DFT results

Compound & Space group & Case & lab value & Functional & Calculated VBM–CBM gap [eV] \\
\hline
WTi$_3$ & Pm$\bar{3}$n, cubic & - & - & DFT-PBEsol & 0.00 \\
AlGa$_2$InP$_4$ & Amm2, orthorhombic & - & - & hybrid DFT (HSE06) & 1.91 \\
Cs6OPo2 & P-3m1 & - & - & hybrid DFT (HSE06) & 2.20 \\
MoZr$_7$ & P4/mmm, tetragonal & - & - & MS-B86bl & 0.00 \\
MgSiO$_3$ & Ibam, orthorhombic & +3.38% [001]/[010] shear strain & unstrained MgSiO3 (enstatite, Pbca): band gap = 8.8 eV (300 K, normal-incidence specular reflectance) & GW (G0W0 from r2SCAN) & 7.34 \\
Pt$_2$PbSrBa$_2$O$_6$ & Cm, monoclinic & biaxial ε$_∥$ = +1.6%, (010) plane & - & hybrid DFT (HSE06) & 1.92 \\
CaRbCsBrI$_3$ & Imm2, orthorhombic & keeping the CsRbCaClI$_3$ lattice & - & hybrid DFT (HSE06) & 4.95 \\
Ge$_2$Si & Imma, orthorhombic & - & - & hybrid DFT (HSE06) & 0.99 \\
Sn$_3$N$_4$ & Pnma, orthorhombic & - & Sn3N4 (Fd-3m): band gap = 1.6 eV (powder, soft X-ray absorption and emission spectroscopy) & MS-B86bl & 0.40 \\
Zr4In2CO & P-3m1 & - & - & DFT (r2SCAN) & 0.00 \\
RhNaTe$_2$ & R$\bar{3}$m, rhombohedral & - & - & PBEsol0 & 1.26 \\
HfNb2TiC4 & P2/m & - & - & HSEsol & 0.00 \\
2-MnP4 & P-1 & - & MnP4 (monoclinic 8-layer (8L), C2/c): band gap = 0.28 eV (single crystal, thermal gap, twice the resistivity activation energy, resistivity vs temperature) & mBJ & 0.89 \\
CoFeCeP$_2$ & I$\bar{4}$m2, tetragonal & - & - & hybrid DFT (HSE06) & 0.00 \\
NiTaSi & F$\bar{4}$3m, cubic & under an applied pressure of 15 GPa & - & hybrid DFT (HSE06) & 0.00 \\
GaTlK$_2$Se$_6$ & Cm, monoclinic & - & - & MS1 & 0.45 \\
In$_4$NAs$_2$Bi & R3m, rhombohedral & keeping the In$_4$NAs$_2$Sb lattice & - & DFT (LDA) & 0.00 \\
CoPtSi4 & P4/mmm & at 12 GPa & - & hybrid DFT (HSE06) & 0.00 \\
Hg2Te2Se3S & Cm & -1.5% biaxial strain in the (001) plane & - & HSE06+D3(BJ) & 0.93 \\
InAgLaSr & F$\bar{4}$3m, cubic & - & - & DFT-PBEsol & 0.00 \\
Hf$_3$SSe$_2$Te$_3$ & P3m1, trigonal & - & - & r2SCAN+D3(BJ) & 0.00 \\
β-V2O5 & P21/m & - & V2O5 (orthorhombic layered (Pmmn)): optical gap = 2.38 eV (optical reflectance) & HSE06+D3(BJ) & 3.02 \\
Na$_2$CaS$_2$ & P$\bar{3}$m1, trigonal & - & - & B1WC & 4.03 \\
MgO & F$\bar{4}$3m, cubic & - & MgO (rock salt, Fm-3m): band gap = 7.83 eV & DFT (LDA) & 3.74 \\